Computed values

According to rSCAN, Li2 Mg1 Sn1 Te4 [I-4, No. 82] (remark: doubtful) has a CBM effective mass of 0.61 mₑ.
According to r²SCAN, Cr2 Ge2 Np1 [I4/mmm, No. 139] has a magnetization M of 0.75 μB/atom.
At the r²SCAN level, Lu1 N2 O1 Ta1 [P2₁/c, No. 14] (using the LaTaN₂O cell parameters) shows a calculated band-gap energy of 2.08 eV.
According to r²SCAN, Al3 Mn1 Ni2 Y3 [P-62m, No. 189] (UUD spin structure) has a largest local spin magnetic moment μ_spin of 3.262 Bohr magnetons.
At the PBEsol level, As1 Ca1 [P6₃/mmc, No. 194] (wurtzite-type initial configuration) shows a calculated band-gap energy of 0.00 eV.
At the HSE06 level, Ag1 C2 K1 [P4₂/mmc, No. 131] (remark: doubtful: two programs disagree under PBEsol) shows a c-axis lattice parameter of 7.603 Å.
At the HSE06 level, Mo2PtS6 [P-3m1] shows a calculated band-gap energy of 0.00 eV.
At the LDA level, ordered In₀.₅Ga₀.₅P₀.₂₅Sb₀.₇₅ [P-4m2, No. 115] (remark: doubtful: it includes the strain energy of another functional's geometry) shows a formation energy of -0.12 eV per atom.
Measurements on PdS2 (Pbca) at ambient pressure find a volume of 18.99 Å³/atom (diffraction). At the PBEsol level, pyrite-type PdS₂ (pressurized to 4 GPa) shows a mean atomic volume of 16.2 A^3/atom.
According to r2SCAN+D3(BJ), S7 Se3 Sn1 Zr4 [P3m1, No. 156] has a formation energy of -1.53 eV per atom.
At the r²SCAN level, Au2 Ta1 [P6/mmm, No. 191] shows an incompressibility of 207 GPa.
According to PET-OMat-S (machine-learned potential), Hf8Zn [I4/mmm] has a lowest Γ-point phonon frequency excluding acoustic modes (imaginary reported as negative) of 75.62 1/cm.
At the PBEsol level, Cu1 Se6 Y3 [P-1, No. 2] shows a DOS within ~0.2 eV of E_F of 0.217 states/eV per atom.
According to rVV10, C4H10N4O2 [P-1] (remark: doubtful: the cell isn't fully relaxed) has a calculated band-gap energy of 4.60 eV.
At the MACE-MPA-0 (machine-learned potential) level, ordered Cd₀.₄Hg₀.₆S₀.₈Se₀.₂ [Imm2, No. 44] shows an incompressibility of 47 GPa.
According to PBEsol, ordered CuInSi₀.₅Ge₀.₅Se₄ [C2, No. 5] has a CBM effective mass of 0.13 mₑ.
According to r²SCAN, Ga2Al2N3P [Cm] (+1% uniaxial strain along [001]) has a DOS within ~0.2 eV of E_F of 0.018 states/eV per atom, a total energy per atom referenced to zero strain of 0.826 meV atom⁻¹ and a uniaxial normal stress (compression negative) of 2.118 GPa.
According to r²SCAN, Ca2Pd3AgGa4 [P-4m2] (-0.5% biaxial strain in the (001) plane) has a calculated band-gap energy of 0.00 eV.
At the rev-vdW-DF2 level, a 2D slab of Se1 Sn1 Te1 (+2% equibiaxial in-plane strain) shows a calculated band-gap energy of 0.00 eV.
According to r2SCAN+rVV10, MgZnPbCrO6 [R3] (remark: doubtful: it includes the strain energy of another functional's geometry) has a formation energy of -1.82 eV per atom.
As measured, AlAs (F-43m) has a volume of 22.67 Å³/atom (diffraction). At the AM05 level, NiAs-type AlAs [P6₃/mmc, No. 194] shows a mean atomic volume of 18.0 A^3/atom.
When Zr0.5Ti0.5O2 (alloy, Pbcn) is measured, the band gap is 3.65 eV (diffuse reflectance at room temperature). At the r2SCANh level, ordered Zr₀.₅Ti₀.₅O₂ [R-3m, No. 166] shows a calculated band-gap energy of 2.81 eV.
According to r²SCAN, Al3 Co2 W3 [P-62m, No. 189] has a DOS within ~0.2 eV of E_F of 0.592 states/eV per atom.
At the r2SCAN+D3(BJ) level, S1 Se1 V1 [Pm, No. 6] (ferromagnetic) shows a magnetization M of 0.31 μB/atom.